Within r2SCAN+SOC, Mo₂V₃ in #166 (uniaxially strained by -0.75% along [0001]) is found to have a calculated band gap of 0.00 eV.
TiZr in I4/mmm was studied in HISS, where its calculated band gap equals 0.00 eV.
Within HSE06, Ti₃Se in #63 is found to have a density of states within about 0.2 eV of the Fermi energy of 0.376 states/eV per atom.
CdCu₂SiS₂Se₂ in #42 (pressure: 1 GPa) was studied in LDA, where its calculated band gap equals 0.84 eV.
Nb3MoRu2 in Cmmm (+0.75% biaxial strain in the (001) plane) was studied in PET-MAD-S 1.6 (machine-learned potential), where its E(ε) − E(0) equals 2.198 meV/atom and its mean in-plane stress σ∥ (positive = tensile) equals 2.855 GPa.
GaPt₂CdBa in #119 was studied in HSEsol, where its lowest ω_opt(Γ) (< 0 if imaginary) equals 61.04 cm-1.
Within r2SCAN+D3(BJ), GaInAg₂SeTe₃ in #1 is found to have a calculated band gap of 0.63 eV.
Ta4Ru3Al in P4/mmm was studied in PET-OMAD-S (machine-learned potential), where its elastic stiffness c44 equals 92.89 GPa, its ν_VRH equals 0.330, its longitudinal sound speed in the polycrystalline material equals 4.819 km/s, its transverse elastic wave velocity in the polycrystal equals 2.430 km/s and its Debye characteristic temperature from elastic data equals 323.5 K.
Al₂GaB₂P₅ in #160 (using the GaAl₂B₂As₅ cell parameters) was studied in sX-LDA, where its calculated band gap equals 1.12 eV.
In₃B₂AsSb₄ in #160 was studied in r2SCAN, where its lowest ω_opt(Γ) (< 0 if imaginary) equals 25.67 cm-1.
GeVTe₃ in #148 was studied in r2SCAN (remark: doubtful: the gap is so narrow that the bands may be crossed or inverted), where its calculated band gap equals 0.04 eV.
Within B3LYP, TlIrTiMg in #216 is found to have a calculated smallest valence-to-conduction band gap at the same k-point of 1.836 eV.
K₃GeSe₃ in #12 (-2.4% (010) biaxial strain) was studied in evGW@r2SCAN, where its calculated smallest valence-to-conduction band gap at the same k-point equals 4.205 eV.
Within PBEsol, copper silver sulfide in #194 (remark: without LO-TO splitting) is found to have an ω_max(Γ) of 240 cm-1.
CdMg₃O₄ in #215 (using the Mg₃ZnO₄ cell parameters) was studied in PBEsol, where its calculated band gap equals 2.25 eV.
Within SevenNet-0 (machine-learned potential), Co₄TiSc in #216 is found to have a Voigt–Reuss–Hill shear modulus of 43.28 GPa, an E_VRH of 119.2 GPa, an elastic stiffness c11 of 200.1 GPa, an elastic stiffness c12 of 143.5 GPa, an elastic stiffness c44 of 57.54 GPa and a ν_VRH of 0.378.
Within LDA, TlRbKI₃ in #15 is found to have a hole effective mass (harmonic mean over directions) of 0.753 m_e and an energy of mixing ΔE_mix (reference states: K₂TlI₃ and Rb₂TlI₃, both in space group Immm) of 1.072 meV/atom.
Al₂GaInSbAs₃ in #8 was studied in PBEsol, where its density of states within about 0.4 eV of the Fermi energy equals 0.423 states/eV per atom and its largest normal-mode wavenumber at the simulation cell's Brillouin-zone center equals 268.4 cm-1.
SnPb₃S₄ in #38 was studied in LDA, where its mean atomic volume equals 24.2 A^3/atom.
thortveitite-type indium digermanate in #12 (+1% (001) biaxial strain) was studied in r2SCAN, where its lowest ω_opt(Γ) (< 0 if imaginary) equals 39.85 cm-1, its ε∞ (isotropic average) equals 3.601 and its direction-averaged n(0) equals 1.898.
LaCaNiCu in Amm2 was studied in r2SCAN, where its calculated band gap equals 0.00 eV.
CaGeO3 in R-3 was studied in HSE06, where its calculated band gap equals 5.83 eV.
Within rev-vdW-DF2, yttrium disilicide in #191 is found to have a mean atomic volume of 19.0 A^3/atom. In the lab, it shows a volume of 17.71 Å³/atom (diffraction).
AlTiC in #129 was studied in PBEsol, where its lowest ω_opt(Γ) (< 0 if imaginary) equals 154.3 cm-1.
Within MS-B86bl, Al₄Ta₂Ti in #139 is found to have a mean atomic volume of 17.1 A^3/atom.
Within PET-OMAD-S (machine-learned potential), Hg5S4Se in I4/mmm is found to have a Voigt–Reuss–Hill shear modulus of 23.94 GPa, an E_VRH of 64.95 GPa, an elastic stiffness c11 of 106.3 GPa, an elastic stiffness c12 of 63.17 GPa, an elastic stiffness c13 of 56.29 GPa and an elastic stiffness c33 of 115.3 GPa.
PbCdSn₄S₂Te₄ in #8 was studied in r2SCAN, where its enthalpy of formation equals -0.38 eV/atom.
Within PBEsol, Al₆GaSb₄As₃ in #160 is found to have an electron effective mass m* of 0.08 m_e.
hexagonal CoMnGe in #194 was studied in SevenNet-0 (machine-learned potential) (remark: without LO-TO splitting), where its ω_max(Γ) equals 248 cm-1.
Na₂GeMoN₄ in #82 was studied in r2SCAN+D3(BJ)-ATM, where its calculated band gap equals 2.06 eV.
Within SevenNet-l3i5 (machine-learned potential), Al₃Cu₃Pt₂ in #189 is found to have a lowest ω_opt(Γ) (< 0 if imaginary) of 53.35 cm-1.
Within r2SCAN, Sn2Cd2ZnTe5 in R3m (remark: without LO-TO splitting) is found to have an ω_max(Γ) of 162 cm-1.